1. NaLaZr2O6 (R3): PBEsol formation energy from the elements -3.3 eV/atom
2. TaCr5 (Cmmm): r2SCAN (remark: doubtful: a missing or small moment may come from starting with too little spin, or none) formation energy from the elements 0.3 eV/atom
3. Kr (Fm-3m), at 1 GPa: rVV10 (remark: doubtful) directionally averaged hole effective mass (harmonic mean) 1.330 m₀
4. AlB4N5 (I-4), +3% axial strain along [001] at fixed cross-section: HSE06 computed band gap E_g 5.1 eV
5. PtCo3Ga4 (R3), nonmagnetic calculation: PBEsol average volume per atom 13 Å^3/atom
6. In3Al2P5 (R3m), biaxially strained by -3% in the (11-20) plane: PET-OMat-S (machine-learned potential) strain energy 18.45 meV/atom, avg. in-plane stress (+ = tension) -4.165 GPa
7. Zr2GeBiTe2 (P-4m2): rSCAN reflectance at 589 nm 48.95 %, index of refraction n for 589 nm light 3.916, extinction coefficient at 589 nm 2.553, index of refraction n for 193 nm light 1.134, extinction coefficient at 193 nm 2.342
8. cubic Laves phase NbCo2: WC computed band gap E_g 0.0 eV [expt.: band gap 0 eV (MgCu2 type, a metal, no gap)]
9. RhCoHgAl (F-43m): PBEsol magnetic moment 0.0 Bohr magnetons per atom
10. Mg3SnSi2O8 (C2/m), biaxially strained by +2% in the (100) plane: HSE06 lattice parameter a 11.47 Å, b lattice parameter 5.943 Å, c lattice constant 5.050 Å, density ρ 3.638 g/cc, avg. NN distance r_NN 1.791 Å, minimum first-shell coordination distance d_min of O 1.630 Å
11. SrNiMnGe2 (I-4m2), (110) biaxial strain, ε_∥ = -1.5%, ε_⊥ = 0: GAM computed band gap E_g 0.0 eV
12. SrSnO3 (Imma), biaxially strained by -2% in the (100) plane: rigid-ion Morse (force field) average volume per atom 13 Å^3/atom [expt.: unstrained SrSnO3 (Pnma): volume 13.07 Å³/atom (diffraction)]
13. Rh6CuNiAl4 (I4/mmm), biaxially strained by +1.2% in the (001) plane: PET-OMat-S (machine-learned potential) strain energy 3.310 meV/atom, avg. in-plane stress (+ = tension) 3.315 GPa
14. MnFeAu4Pd3 (P-1), 100% unlike-species pairs, P-1 ordering: HSE06 computed band gap E_g 0.0 eV
15. Cr2TaZrC4 (P2/m): PBEsol (remark: not the ground state) formation energy from the elements -0.3 eV/atom
16. MnSbS2Br (C2/m): HSEsol maximum local spin moment 4.537 Bohr magnetons
17. Pd6Si (P4/mmm), at a pressure of 2 GPa: HSE06 mean density of states in a window of roughly ±0.2 eV centred on E_F 0.312 states/eV per atom
18. Li2BaGeS3Se (Cm): PET-OMat-S (machine-learned potential) formation energy from the elements -1.2 eV/atom
19. CsRbNaAs (P63mc): TASK average electron effective mass 0.29 m₀
20. Ga3PAs2 (C2/m), C2/m order with 50% unlike pairs: r2SCAN (remark: doubtful: it includes the strain energy of another functional's geometry) formation energy from the elements 0.0 eV/atom
21. SiBr3 (R-3): PET-OMat-S+D3(BJ) (machine-learned potential) elastic stiffness constant C44 2.27 GPa, Voigt-Reuss-Hill Poisson ratio ν_VRH 0.258
22. Pd3Co2AgIn2 (R3m): PBEsol formation energy from the elements 0.0 eV/atom
23. KMnCl3 (Pm-3m), -3% biaxial strain in the (111) plane, other dimensions held: HISS average electron effective mass 0.36 m₀
24. K3CrO4 (I-42m): PBEsol maximum local spin moment 0.865 Bohr magnetons
25. Ag3Co3Al (R3m), ferromagnetically ordered: AM05 (remark: doubtful: it includes the strain energy of another functional's geometry) formation energy from the elements 0.2 eV/atom
26. Zn2Cd2SSe2Te (Amm2): HSE06 computed minimum direct band gap 1.359 eV, median optical transition energy 6.150 eV
27. Hf4TiSSe9 (Cm): rev-vdW-DF2 average volume per atom 24 Å^3/atom
28. Sn3P4 (P-43m): PBEsol average electron effective mass 0.28 m₀
29. NaLuTe2 (R-3m): PBEsol static relative permittivity 16
30. ScRh2PtB (P4/mmm): PBEsol average volume per atom 14 Å^3/atom
31. CuBGe4N4 (P-43m): r2SCAN (remark: doubtful: two programs disagree under PBEsol) average volume per atom 26 Å^3/atom
32. Sr2CdZnO2S2 (P3m1): HSE06 computed minimum direct band gap 3.281 eV